Calculated properties

We ran DFT-r2SCAN on Ca2Ni (P-3m1, #164) and found that its volume is 30.8 Å³ per atom.
We ran DFT-r2SCAN on Zr2Fe3Zn (P6_3/mmc, #194) and found that its volume is 15.1 Å³ per atom.
When Co3Te2O10 (C2/m, #12) is calculated with r2SCAN+U+rVV10, the volume is 9.9 Å³ per atom.
We ran r2SCAN+rVV10 on Pa3Co3Sb4 (I-43d, #220) and found that its volume is 20.0 Å³ per atom.
When Gd2Th5O13 (P1) is calculated with DFT-r2SCAN, the volume is 15.2 Å³ per atom.
When H22Si12C4O21 (R3, #146) is calculated with r2SCAN+rVV10, the volume is 16.0 Å³ per atom.
When SrN (P-62m, #189) (spin-unpolarized) is calculated with r2SCAN+rVV10, the volume is 17.2 Å³ per atom.
When Mg3IrO6 (R-3, #148) is calculated with DFT-r2SCAN, the volume is 10.8 Å³ per atom.
We ran r2SCAN+rVV10 on LuTeBr (P4/mmm) and found that its volume is 32.3 Å³ per atom.
We ran DFT-r2SCAN on Ba2MgO3 (Cmc2_1, #36) and found that its volume is 18.7 Å³ per atom.
When AgXeF4 (Pmna, #53) is calculated with DFT-r2SCAN, the volume is 18.1 Å³ per atom.
We ran r2SCAN+rVV10 on NaBaAu2Sb2 (P-3m1, #164) and found that its volume is 27.4 Å³ per atom.
We ran DFT-r2SCAN on NiV2N2 (I4/mmm, #139) and found that its volume is 9.5 Å³ per atom.
We ran DFT-r2SCAN on Mg2ZnP2 (Pbcn) and found that its volume is 19.2 Å³ per atom.
We ran DFT-r2SCAN on Li6NiN3 (Cm, #8) and found that its volume is 9.4 Å³ per atom.
We ran DFT-r2SCAN on Li2ZrWO6 (R3, #146) and found that its volume is 10.7 Å³ per atom.
When CsAlGe3O8 (P-3m1) is calculated with r2SCAN+rVV10, the volume is 15.5 Å³ per atom.
In experiments on WS2 (P63/mmc), the volume is 17.68 Å³/atom (diffraction). We ran DFT-PBE on WS2 (R3m, #160) and found that its volume is 22.0 Å³ per atom.
We ran DFT-r2SCAN on Sr2CrUO6 (P21/c) and found that its volume is 13.5 Å³ per atom.
We ran DFT-r2SCAN on CaTi2O5 (C2/m, #12) and found that its volume is 11.3 Å³ per atom.
We ran DFT-r2SCAN on KGeH3 (Pnma, #62) and found that its volume is 16.6 Å³ per atom.
We ran r2SCAN+U on CrMoH2Cl4 (P4/m) and found that its volume is 19.1 Å³ per atom.
Experimentally, AuBe (P213) has a volume of 12.71 Å³/atom (diffraction). When AuBe (P2_13, #198) is calculated with DFT-PBE, the volume is 13.1 Å³ per atom.
When KBOS (Cmc2_1, #36) is calculated with DFT-PBE, the volume is 21.4 Å³ per atom.
We ran r2SCAN+rVV10 on Pb2Mg5Se7 (C2/m, #12) and found that its volume is 22.9 Å³ per atom.
We ran DFT-r2SCAN on Ac2MgTiO6 (C2/m, #12) and found that its volume is 12.7 Å³ per atom.
When Pt5SnSi (P4/mmm) is calculated with DFT-r2SCAN, the volume is 16.1 Å³ per atom.
In the lab, KTaS5 (P21/c) shows a volume of 23.05 Å³/atom (diffraction). When KTaS5 (C222_1, #20) is calculated with r2SCAN+rVV10, the volume is 24.7 Å³ per atom.
When Cu3Nb2O8 (P-1, #2) is calculated with DFT-r2SCAN, the volume is 11.5 Å³ per atom.
We ran DFT-r2SCAN on RbTiF4 (Cmcm) and found that its volume is 16.9 Å³ per atom.
We ran r2SCAN+rVV10 on HgPt2I6 (I4/mcm, #140) and found that its volume is 40.6 Å³ per atom.
Experiment gives ZrO2 (Fm-3m) a volume of 10.99 Å³/atom (diffraction). When cubic ZrO2 (Fm-3m) is calculated with DFT-PBE, the volume is 11.2 Å³ per atom.